Computed values

Calculations on the point defect B<sub>C</sub> in PdNa<sub>2</sub>C<sub>2</sub> (P-3m1, #164) (under -1.2% of biaxial strain in the (0001) plane (on the ordered crystal's own axes), 25% B) with DFT (PBEsol) yield a calculated widest gap near the Fermi level of 0.321 eV and a calculated gap between filled and empty levels of 0.000 eV. As measured, undoped PdNa2C2 (P-3m1) has a smallest direct gap of 2.09 eV (powder, diffuse reflectance). Calculations on the (11-20) facet of ZnAlInO<sub>4</sub> (R3m, #160) (4.9 Å film) with PBE+D3 yield a calculated band gap of 1.23 eV. With DFT (PBE), we obtain for the (101) surface of MnSi2 (I4/mcm) (7.2 Å film) (remark: doubtful) a work function of 4.65 eV. With SevenNet-l3i5 (machine-learned potential), we obtain for the point defect V<sub>Nb</sub><sup>0</sup> in cubic SnNb<sub>3</sub> (32-atom cell, Nb-rich) a defect formation energy of 1.72 eV. With PET-OMAD-S (machine-learned potential), we obtain for RbBa₂PCl₂(11-20) (P-6m2) (4.5 Å thin film) a surface energy of 0.33 J/m2. With HSE06@PBE, we obtain for the (100) facet of Al<sub>3</sub>PAs<sub>2</sub> (I-4m2, #119) (10.0 Å film) an electron affinity of 4.29 eV. With PET-OMat-S (machine-learned potential), we obtain for Mg<sub>6</sub>Te<sub>5</sub>Se (P31m, #157) an elastic constant C44 of 11.37 GPa, a highest zone-centre vibration of the computed cell of 269.3 cm⁻¹, a Poisson's ratio (Hill average) of 0.343, a longitudinal speed of sound in a polycrystal of 3.868 km/s, a transverse speed of sound in a polycrystal of 1.892 km/s and an elastic Debye temperature of 197.0 K. Calculations on the (010) facet of GeSi<sub>2</sub>N<sub>4</sub> (P2<sub>1</sub>/m, #11) (7.4 Å film) with DFT (PBEsol) yield an electron affinity of 4.89 eV. Calculations on the (100) facet of ferroelectric NaNO<sub>2</sub> (8.9 Å film) with DFT (PBEsol) yield a calculated band gap of 2.20 eV. In experiments on bulk NaNO2 (Imm2), the optical gap is 3.14 eV (293 K). Calculations on TlNa<sub>3</sub>Te<sub>3</sub> (Pm-3m, #221) with DFT (PBE) yield a calculated band gap of 0.00 eV. Calculations on the point defect Sb<sub>Ge</sub> (site 1 of 2) in ZrSnGe<sub>2</sub>Si<sub>2</sub>N<sub>8</sub> (Pm, #6) (1 in 6) with DFT (PBE) yield a substitution energy of 2.71 eV. With DFT (PBEsol), we obtain for the (001) facet of CrB-type CaSi (5.8 Å film) a density of states within about 0.2 eV of the Fermi level of 1.095 states/eV per atom. Calculations on a two-dimensional structure of MoWS<sub>3</sub>Se (Cm, #8) (1 layer) with r2SCAN+D3(BJ) yield a mean distance to the nearest neighbour of 2.422 Å, a height between the outermost atoms of 3.272 Å, a lattice constant a of 3.203 Å and a lattice constant b of 5.547 Å. With WC, we obtain for the (11-20) facet of AlTi<sub>2</sub>C MAX phase (P6<sub>3</sub>/mmc, #194) (7.7 Å film) (remark: doubtful: it includes the strain energy of another functional's geometry) a surface energy of 2.72 J/m2. Calculations on a two-dimensional structure of GeSSe (P3m1, #156) (3 layers) with PBE+D3(BJ) yield a cleavage energy of 0.38 J/m2. Calculations on MoNbSSe<sub>3</sub> (P3m1, #156) with r2SCAN+D3(BJ) (remark: doubtful) yield a density of states within about 0.4 eV of the Fermi level of 0.360 states/eV per atom. Calculations on Sb4SSe2Te3 (Cm) with PET-MAD-S 1.6+D3(BJ) (machine-learned potential) yield a shear modulus (Hill average) of 18.10 GPa, a Young's modulus (Hill average) of 44.99 GPa and a Poisson's ratio (Hill average) of 0.243. Calculations on Bi substituting for Se in a sheet of WSSe (14.3% Bi) with DFT (r2SCAN) yield a height between the outermost atoms of 3.727 Å, a mean distance from the doped site to its 3 nearest neighbours of 2.883 Å and a change in area per atom of 0.173 %. Calculations on S substituting for Br in NaTiNBr (R3m) (14.3% S) with DFT (PBEsol) yield a lattice constant a of 3.296 Å, a lattice constant c of 19.83 Å, a mean distance from the doped site to its 15 nearest neighbours of 3.039 Å and a change in volume per atom of -1.643 %. With DFT (PBE), we obtain for Lu substituting for Sr in SrCu2O2 (Fddd) (1 in 6) (remark: doubtful) a net spin moment of the cell of 0.231 μB and a largest spin moment on one atom of 0.008 μB. With PBE+D3(BJ), we obtain for a two-dimensional structure of GaIn<sub>5</sub>Te<sub>3</sub>Se<sub>3</sub> (Cm, #8) (1 layer) an energy of formation of -0.30 eV/atom. With rev-vdW-DF2, we obtain for a sheet of Ti2Te2P (R-3m) (1 layer) a density of states within about 0.2 eV of the Fermi level of 0.478 states/eV per atom. With DFT-LDA, we obtain for a neutral S interstitial in CuS2 (Pa-3) (24-atom cell) a density of states within about 0.4 eV of the Fermi level of 0.428 states/eV per atom. Calculations on C substituting for N in beta-TaNO (P21/c) (1 in 8) with DFT (PBE) yield a net spin moment of the cell of 0.962 μB and a largest spin moment on one atom of 0.142 μB. With DFT (PBE), we obtain for the (100) facet of TaTe<sub>4</sub> (P4/mcc, #124) (19.9 Å film) a surface energy of 0.09 J/m2. With DFT (PBE), we obtain for the (11-20) surface of HfWN2 (P-6m2) (5.9 Å film) a density of states within about 0.2 eV of the Fermi level of 0.686 states/eV per atom. With DFT-LDA, we obtain for a two-dimensional structure of 4Hc-TaSe<sub>2</sub> (2 layers) a calculated band gap of 0.00 eV. Experiment gives bulk TaSe2 (phase not stated) a band gap of 0 eV (a metal, no gap). With GFN1-xTB (tight binding), we obtain for a two-dimensional structure of Pt<sub>2</sub>Se<sub>3</sub>S (remark: doubtful: the cell and its end members may not have kept one structure) an energy of mixing from PtS2 and PtSe2 as such sheets of -2.010 meV/atom. With DFT (PBEsol), we obtain for the point defect V<sub>Si</sub><sup>0</sup> in TiSiO<sub>4</sub> (P-6m2, #187) (36-atom cell) a calculated widest gap near the Fermi level of 3.072 eV and a calculated gap between filled and empty levels of 0.000 eV. Calculations on the (111) surface of Fe3Ge (Pm-3m) (8.4 Å film) with DFT-LDA (remark: doubtful: it includes the strain energy of another functional's geometry) yield a surface energy of 2.06 J/m2. With DFT (PBEsol), we obtain for the (110) facet of HfV<sub>2</sub>Si (Fm-3m, #225) (4.3 Å film) (remark: doubtful) a surface energy of 1.88 J/m2. Calculations on the (111) facet of vacancy-ordered double perovskite SnCs<sub>2</sub>Cl<sub>6</sub> (17.9 Å film) with HSE06@PBE yield an electron affinity of 3.75 eV.